DFT results

- MoTi3Nb2N6 in P4/mmm: PET-OMat-S (machine-learned potential) (remark: without LO-TO splitting) highest-frequency Γ mode without LO–TO splitting 592 cm⁻¹
- wurtzite InN in P63mc, at 3 GPa: DFT-PBEsol (remark: without LO-TO splitting) highest-frequency Γ mode without LO–TO splitting 578 cm⁻¹ [experimental value: InN (F-43m): highest zone-centre phonon 457 cm⁻¹ (film, Raman scattering)]
- ordered Cd0.5Zn0.5O in #156, same cell size and shape as HgZnO2: DFT-PBEsol (remark: without LO-TO splitting) highest-frequency Γ mode without LO–TO splitting 513 cm⁻¹
- TiWCN in #160: DFT-PBEsol (remark: without LO-TO splitting) highest-frequency Γ mode without LO–TO splitting 714 cm⁻¹
- B2 CoGa in Pm-3m, +1% biaxial strain in the (110) plane: SevenNet-0 (machine-learned potential) (remark: without LO-TO splitting) highest-frequency Γ mode without LO–TO splitting 198 cm⁻¹
- Ce2TaPO8 in #8: MACE-MPA-0 (machine-learned potential) (remark: without LO-TO splitting) highest-frequency Γ mode without LO–TO splitting 770 cm⁻¹
- WSeTe, two-dimensional crystal, uniaxial Δa/a0 = +2.25% at fixed transverse dimensions, with a the shortest lattice vector: DFT-PBEsol (remark: without LO-TO splitting) highest-frequency Γ mode without LO–TO splitting 280 cm⁻¹
- Mg2BePAs in #156: DFT-PBE (remark: without LO-TO splitting) highest-frequency Γ mode without LO–TO splitting 386 cm⁻¹
- SnC7 in #146: DFT-PBE (remark: without LO-TO splitting) highest-frequency Γ mode without LO–TO splitting 1034 cm⁻¹
- tetragonal strontium carbide in #139, +3% axial strain in the [110] direction: DFT (r2SCAN) (remark: without LO-TO splitting) highest-frequency Γ mode without LO–TO splitting 1907 cm⁻¹ [experimental value: unstrained SrC2 (I4/mmm): highest zone-centre phonon 1850 cm⁻¹ (powder)]
- SnGe3 in P63mc, -1% biaxial strain in the (0001) plane: DFT (r2SCAN) (remark: without LO-TO splitting) highest-frequency Γ mode without LO–TO splitting 271 cm⁻¹
- Fe2PtNi in #65: PET-OMat-S (machine-learned potential) (remark: without LO-TO splitting) highest-frequency Γ mode without LO–TO splitting 270 cm⁻¹
- trigonal Cs3Sb2Br9 in P-3m1, +2% uniaxial strain along [1-100]: DFT (r2SCAN) (remark: without LO-TO splitting) highest-frequency Γ mode without LO–TO splitting 206 cm⁻¹ [experimental value: unstrained Cs3Sb2Br9 (trigonal layered halide perovskite, P-3m1): highest zone-centre phonon 210.9 cm⁻¹ (powder, Raman scattering)]
- ordered WSe0.5Te1.5, two-dimensional crystal, uniaxially strained in-plane by +1.5%, normal to a shortest lattice vector: Stillinger-Weber (force field) (remark: without LO-TO splitting) highest-frequency Γ mode without LO–TO splitting 322 cm⁻¹
- LiMgPtSn in #216: DFT-PBEsol (remark: without LO-TO splitting) highest-frequency Γ mode without LO–TO splitting 346 cm⁻¹
- antiferrodistortive strontium titanate, ε = +2% along [001], all other strain components zero: PET-OMat-S (machine-learned potential) (remark: without LO-TO splitting) highest-frequency Γ mode without LO–TO splitting 768 cm⁻¹ [experimental value: unstrained SrTiO3 (cubic perovskite, Pm-3m): highest zone-centre phonon 546 cm⁻¹ (earlier experimental reports)]